First-principles data

Crystal; Symmetry; Case; experiment; Functional; Remark; Result
LaSeBr; P4/nmm, no. 129; -; -; r²SCAN+rVV10; -; mean atomic volume 31.1 Å³ per atom
fluorite-type strontium fluoride; -; -; -; an estimate of Ce³⁺'s light (PBEsol ΔSCF and a learned potential's force constants, scaled to measurement); -; estimated Ce³⁺ 5d–4f photoluminescence (PL) energy 4.05 eV
BiLuO2Cl2; P4/nmm, no. 129; -; -; r²SCAN+rVV10; -; "theoretical density 7.85 g cm⁻³; cohesive energy 5.03 eV atom⁻¹"
Li2NiS2; P-3m1; -; -; HSE06; -; calculated minimum direct energy gap 3.15 eV
Cs3LuCl6; P21/c; -; -; HSE06; -; magnetic moment per atom 0.00 Bohr magnetons per atom
VCr2AlO6; R3, no. 146; -; -; r²SCAN+U; -; mean atomic volume 9.5 Å³ per atom
ScTi3S6; P1; -; -; PBE; -; mean atomic volume 18.6 Å³ per atom
LuYTa2O8; C2; -; -; r2SCAN; -; magnetic moment per atom 0.00 Bohr magnetons per atom
NiAgF5; C2/c, no. 15; -; -; r²SCAN+U; -; "E_AFM − EFM at the same geometry -9.6 meV per magnetic atom; Δ(E_AFM − EFM) per +1% volumetric strain -0.25 meV per magnetic atom; FM/AFM ratio of local magnetic moment magnitudes 1.02; volume change on going from antiparallel to parallel spin order -0.10 %"
BaCsCl3; Pnma, no. 62; -; -; PBE; -; "theoretical density 3.44 g cm⁻³; decomposition energy ΔEd (compound minus competing phases) 23 meV atom⁻¹; cohesive energy 3.74 eV atom⁻¹"
Ba2Ge; Pnma, no. 62; -; -; r²SCAN with spin-orbit coupling; -; energy gap from the r2SCAN meta-GGA with spin-orbit interaction 0.17 eV
cobalt trifluoride (CoF3); Cmmm, no. 65; -; -; r²SCAN linear response, mean field; -; Néel temperature in the mean-field approximation (linear response) 792 K
Sr2CoRuO6; C2/m; -; -; r²SCAN+rVV10; -; ΔHf -2.14 eV atom⁻¹
Fe3Lu2Si; P63/mmc, no. 194; -; -; PBE; -; ΔHf -0.41 eV atom⁻¹
PtCr3N; P-4m2, no. 115; -; -; r2SCAN; -; "largest atom-resolved magnetic moment 2.47 μB; saturation magnetization 0.00 T; absolute value of the spin polarization at EF 0.0 %; energy of the lowest non-ferromagnetic order relative to the ferromagnetic state -366 meV per magnetic atom"
Mn2Sc; Ama2, no. 40; -; -; r2SCAN; -; mean atomic volume 16.9 Å³ per atom
LiV2OF7; Imm2; -; -; r²SCAN+U; the magnetic order is undecided; magnetic moment per atom 0.18 Bohr magnetons per atom
IrTe2Cl; Pca21, no. 29; -; -; r²SCAN+rVV10; -; mean atomic volume 24.8 Å³ per atom
SrRaI4; P4/mmm, no. 123; -; -; r²SCAN+rVV10; -; "theoretical density 4.95 g cm⁻³; cohesive energy 3.52 eV atom⁻¹"
Cr2TeO5; P21/m, no. 11; -; -; r²SCAN+U; -; magnetic moment per atom 0.00 Bohr magnetons per atom
AuCuBr4; P1, no. 1; -; -; HSE06; -; calculated energy band gap 0.60 eV
KLaS2; R-3m; -; volume 28.79 Å³/atom (300 K, diffraction); PBE; -; mean atomic volume 29.5 Å³ per atom
CmBO3; P21/m; -; -; HSE06; -; calculated minimum direct energy gap 5.94 eV
NbTlF3; Pm-3m, no. 221; -; -; r2SCAN; -; "largest atom-resolved magnetic moment 1.46 μB; saturation magnetization 0.00 T; energy of the lowest non-ferromagnetic order relative to the ferromagnetic state -13 meV per magnetic atom"
GaZrIr2; I4/mmm, no. 139; -; -; PBE; -; mean atomic volume 16.1 Å³ per atom
K2C2O4; Pbam; -; formation enthalpy -1347 kJ/mol (powder, 298.15 K, solution calorimetry); r2SCAN; -; ΔHf -1.68 eV atom⁻¹
Rb5I3BrCl; R3m, no. 160; -; -; r²SCAN+rVV10; -; "theoretical density 3.50 g cm⁻³; decomposition energy ΔEd (compound minus competing phases) 10 meV atom⁻¹; cohesive energy 3.00 eV atom⁻¹"
GdPd2Si2; I4/mmm; -; -; r2SCAN; -; ΔHf -0.95 eV atom⁻¹
SnCdCo4Ti2; R-3m, no. 166; double counting: fixed, kelvin: 600; -; PBEsol+DMFT at 600 K with a fixed double counting, paramagnetic; -; "PM-state E_gap (DMFT) 0.0 eV; m*/m_band (DMFT) 1.9; DMFT Sommerfeld coefficient Cel/T per formula unit 58.3 mJ/(mol K²); maximum single-axis long-lived local moment of the paramagnetic phase from DMFT 0.5 μB; largest equal-time local moment along one axis in DMFT 1.62 μB"
VSrHO2; P4/mmm, no. 123; double counting: following, kelvin: 600; -; PBEsol+DMFT at 600 K, paramagnetic; -; "PM-state E_gap (DMFT) 0.0 eV; m*/m_band (DMFT) 5.4; DMFT Sommerfeld coefficient Cel/T per formula unit 29.3 mJ/(mol K²); maximum single-axis long-lived local moment of the paramagnetic phase from DMFT 1.8 μB; largest equal-time local moment along one axis in DMFT 2.19 μB"
Nb3TeI7; P3m1, no. 156; -; -; HSE06+D3; -; "calculated minimum direct energy gap 1.12 eV; theoretical density 6.56 g cm⁻³; decomposition energy ΔEd (compound minus competing phases) -34 meV atom⁻¹"
Ti2MoN3; P-62m; -; -; r2SCAN; -; magnetic moment per atom 0.09 Bohr magnetons per atom